DFT results

| Compound | Symmetry | Case | experiment | Method | Remark | Average volume per atom [Å3/atom] |
|---|---|---|---|---|---|---|
| Ba3Nb2SnO9 | P-3m1 | +1% biaxial strain in the (10-10) plane | - | r2SCAN | - | 14.1 |
| LiAgCu4Ga2S8 | Amm2 | at 10 GPa | - | PBEsol | - | 16.8 |
| Fe2Lu2O3Se2 | I4/mmm, No. 139 | - | - | r2SCAN | doubtful | 15.5 |
| Zn4Sn4SeSTe6 | P-1, No. 2 | - | - | PBEsol | - | 25.7 |
| Sc6AsP2Sb3 | C2/m, No. 12 | -1.5% (010) biaxial strain | - | PBEsol | - | 21.0 |
| La2Pt4InSi3 (lanthanum platinum indium silicide) | P-4m2, No. 115 | - | - | PBEsol | - | 18.9 |
| In5Ga2PSb6 | R3m | -2% biaxial strain in the (0001) plane | - | MACE-MPA-0+D3(BJ) (machine-learned potential) | - | 30.8 |
| In2B2NAs3 | Amm2, No. 38 | at a pressure of 9 GPa | - | PET-OMat-S (machine-learned potential) | - | 16.1 |
| intermetallic WTa2Al8 | C2/m, No. 12 | [001] axis strained uniaxially by -3% | - | r2SCAN | - | 15.3 |
| intermetallic Zr5Ru4Co | P4/mmm, No. 123 | at a pressure of 6 GPa | - | PBEsol | - | 16.1 |
| intermetallic Zr2TiCo3Cu6 | Cmcm, No. 63 | - | - | PBEsol | - | 12.7 |
| tetragonal LaOF | - | - | volume = 16.32 Å³/atom (diffraction) | PBEsol | - | 15.7 |
| HgI (mercury iodide) | I4/mmm, No. 139 | -1% (001) biaxial strain | unstrained HgI (I4/mmm): volume = 34.92 Å³/atom (150 K, diffraction) | vdW-DF-cx | doubtful: it relaxed to a cell whose proportions differ from the given one's by over 8% | 32.8 |
| GaIn3NAs3 | R3m, No. 160 | - | - | r2SCAN | - | 24.2 |
| intermetallic Ni9AuSn2 | P4/mmm, No. 123 | - | - | r2SCAN | - | 12.5 |
| CsGeSbI6 | P312 | - | - | PBEsol | - | 48.4 |
| LiBiSi2O6 | R3 | - | - | r2SCAN | - | 9.1 |
| Zr3TaSi4C8 | P1 | - | - | PBEsol | - | 12.4 |
| C4H5N3O2 | P1 | at 8 GPa | C4H5N3O2 (P1) at ambient pressure: volume = 9.69 Å³/atom (105 K, diffraction) | PET-MAD-S 1.6+D3(BJ) (machine-learned potential) | - | 7.3 |
| intermetallic ErPt2Zn3 | P6/mmm, No. 191 | - | - | PET-OMat-S (machine-learned potential) | - | 17.3 |
| Cd2STe | R3m, No. 160 | R3m configuration, 50% heteroatomic pairs | - | r2SCAN | - | 30.1 |
| intermetallic LiMgCu12Al2 | Imm2, No. 44 | -0.8% (010) biaxial strain | - | PBEsol | - | 12.0 |
| SnRb2BrI3 | I4mm, No. 107 | - | - | r2SCAN | - | 49.5 |
| NaSrHfNbO6 | P4/nmm | - | - | MACE-MPA-0 (machine-learned potential) | - | 13.6 |
| intermetallic Y8CoAg2 | C2/m, No. 12 | - | - | r2SCAN | - | 26.8 |
| Ba2KO6I | R-3, No. 148 | [11-20] axis strained uniaxially by +0.8% | - | PBEsol | - | 16.1 |
| CuAgIrBr6 | R3 | - | - | rVV10 | - | 25.6 |
| KCuF6 (potassium copper fluoride) | R-3, No. 148 | - | - | PBEsol | doubtful: two programs disagree under PBEsol | 13.9 |
| Be2Sn3Se3Te2 | R3m, No. 160 | at a pressure of 4 GPa | - | r2SCAN | - | 23.4 |
| NbMo3S2Se6 | P-6m2 | - | - | GFN1-xTB (tight binding) | doubtful: it relaxed to a cell whose proportions differ from the given one's by over 8% | 18.8 |
| MgC4O4 | I41/amd, No. 141 | - | - | MACE-MPA-0 (machine-learned potential) | - | 11.8 |
| C10H14O4Pt | P-1 | at 2 GPa | C10H14O4Pt (P-1) at ambient pressure: volume = 9.54 Å³/atom (200 K, diffraction) | r2SCAN+D3(BJ) | - | 8.2 |